CuAuWTe₄ in #112, temperature: 300
functional: Boltzmann equation in PET-MAD, on a structure that the potential relaxed and DFT didn't
MLIP-BTE fraction of phonon thermal conductivity arising from intermode tunneling at 300 K: 5.12 %
MLIP-BTE ratio of four-phonon to total scattering for heat-conducting modes at T = 300 K: 12.1 %
mean free path above which phonons carry half of the heat at 300 K (Boltzmann transport, machine-learned potential): 29.4 nm
a-axis lattice thermal conductivity at 300 K (BTE, machine-learned potential): 1.06 W m⁻¹ K⁻¹
b-axis lattice thermal conductivity at 300 K (machine-learned interatomic potential, phonon BTE): 1.06 W m⁻¹ K⁻¹
c-axis lattice thermal conductivity at 300 K from the Boltzmann transport equation with a machine-learned potential: 1.73 W m⁻¹ K⁻¹

LaBi3Ge3Se9S3 in R3c, temperature: 300
functional: DFT (r2SCAN)
four-phonon contribution to the total scattering rate of heat-carrying phonons at 300 K (BTE, r2SCAN): 18.9 %
phonon mean free path at 50% cumulative lattice thermal conductivity at 300 K (BTE, r2SCAN): 10.9 nm

vanadium(II) fluoride (VF₂) in #136, temperature: 300
functional: r2SCAN+U
Γ_4ph/Γ_total of heat-carrying phonons at 300 K (r2SCAN+U, BTE): 13.0 %
mean free path at which the normalized cumulative κph reaches 0.5 at 300 K in r²SCAN+U BTE calculations: 22.3 nm

orthorhombic silicon diphosphide in #62
functional: r2SCAN+rVV10
ΔEf: -0.15 eV per atom

ZnBeSe2 in R3m, temperature: 300
functional: Boltzmann equation in PET-MAD, on a structure that the potential relaxed and DFT didn't
mean phonon thermal conductivity κph at 300 K from the Peierls-Boltzmann equation with a learned interatomic potential: 24.38 W m⁻¹ K⁻¹
largest eigenvalue of the κl tensor at 300 K (MLIP + BTE): 26.33 W m⁻¹ K⁻¹
lattice thermal conductivity along the least conductive direction at 300 K (BTE, machine-learned potential): 20.47 W m⁻¹ K⁻¹
MLIP-based Boltzmann-transport lattice thermal conductivity anisotropy (highest/lowest direction) at 300 K: 1.29
mean phonon thermal conductivity κph at 300 K for isotopically pure material (Boltzmann transport, machine-learned force field): 26.94 W m⁻¹ K⁻¹
mean frequency-normalised phonon linewidth at 300 K from MLIP-based Boltzmann transport: 0.65 %

W₁₂Si₂₃Bi₄As in #129, gap: HSE06, wavelength: 365, period: 100, width: 30, height: 200
functional: Meep, on r2SCAN
remark: a lower bound
wire-grid polarisation extinction ratio for 365 nm light: 67.0 dB

Ca2Ru2O7 in Fd-3m
functional: DFT (r2SCAN)
mass per unit volume: 4.94 g/cm3
E_hull (compound itself excluded from the hull): 9 meV atom⁻¹
atomization energy per atom: 5.31 eV per atom

BiTe₂ in #164
functional: G₀W₀@r2SCAN
G0W0 quasiparticle lifetime of electrons 2 eV above the Fermi level: 11.5 fs
inelastic mean free path (IMFP) of 2 eV electrons from G₀W₀: 11.6 nm
inelastic mean free path (IMFP) of 5 eV electrons from G₀W₀: 2.9 nm
G0W0 hole lifetime at 2 eV: 4.1 fs
hole IMFP at 2 eV (G0W0): 4.5 nm

Fe₂RuTe₃Se₃ in #19
functional: r2SCAN+rVV10
mass per unit volume: 8.23 g/cm3
E_hull (compound itself excluded from the hull): 84 meV atom⁻¹
atomization energy per atom: 3.84 eV per atom

Rb2SnCl2F2 in Pnma
functional: r2SCAN+rVV10
max. AOFM for longitudinal acoustic waves: 26.30 10⁻¹⁵ s³/kg
largest Brillouin scattering figure of merit n⁷p²/ρv: 250.8 10⁻⁹ m² s/kg
pressure dependence of the mean index of refraction d⟨n⟩/dP: 29.76 10⁻³ per GPa
maximum stress-optic constant C: 5.70 per TPa

PdSi3P4 in I-42m
functional: DFT (r2SCAN)
mass per unit volume: 3.58 g/cm3
E_hull (compound itself excluded from the hull): 39 meV atom⁻¹
atomization energy per atom: 4.21 eV per atom

KNa₈V₃O₃S₉ in #36
functional: hybrid DFT (HSE06)
theoretical E_gap: 2.94 eV

LaC6O in P-3m1
functional: DFT (r2SCAN)
magnetic moment per atom: 0.00 μ_B/atom

BaTiTeO₆ in #26
functional: r2SCAN+rVV10
mean atomic volume: 12.9 A^3/atom

La₂AuGe₃ in #44
functional: DFT (r2SCAN)
mass per unit volume: 8.02 g/cm3
E_hull (compound itself excluded from the hull): 11 meV atom⁻¹
atomization energy per atom: 4.70 eV per atom
Fermi-level density of states: 0.55 per eV per atom

Cs2BiTe2I in P-3m1
functional: r2SCAN+rVV10
magnetic moment per atom: 0.00 μ_B/atom

In3Se4 in R-3m
functional: DFT (r2SCAN)
bulk modulus B: 29 GPa

BaZrN₂ in #129
functional: hybrid DFT (HSE06)
theoretical E_gap: 2.07 eV
experimental value: band gap 1.97 eV (polycrystal, optical absorption edge)

Sb₄Te₅ in #164
functional: r2SCAN, from the Fermi surface
average plasma frequency (r2SCAN): 6.04 eV

LiMnCoSb in F-43m
functional: DFT (r2SCAN)
mean atomic volume: 13.7 A^3/atom

TlBiS₄ in #125, temperature: 900, bands: hse06, carriers: electrons, doping: 19
functional: perturbation theory (r2SCAN)
AMSET input high-frequency relative permittivity: 11.5

CaZn₇O₈ in #156
functional: DFT (r2SCAN)
magnetic moment per atom: 0.00 μ_B/atom

Zn₂Ru₅Te₁₂ in #31
functional: hybrid DFT (HSE06)
theoretical minimum vertical gap between the valence and conduction bands: 1.22 eV

Cd₄Sb₄AsP₃ in #5
functional: DFT (r2SCAN)
magnetic moment per atom: 0.00 μ_B/atom